Compound, Symmetry, System, expt., Theory, Result
TiS2 (titanium(IV) sulfide), P-3m1, biaxially strained by -1.5% in the (0001) plane, unstrained TiS2 (P-3m1): volume = 19.14 Å³/atom (diffraction), PBE+D3(BJ), atomic volume 17.5 Å3/atom
AlMgO5P, P21/c, -, -, DFT-PBEsol, lowest q = 0 optical phonon frequency ν_opt (minus sign if imaginary) 81.47 1/cm
B1 cesium iodide, -, -, "CsI (B2 (CsCl-type), Pm-3m): band gap = 6.3 eV", HSE06@PBE, "calculated direct gap Eg,dir 4.932 eV"
CdHgTe2, Pmc21, +1.2% uniaxial deformation along [100], -, DFT (r2SCAN), atomic volume 35.6 Å3/atom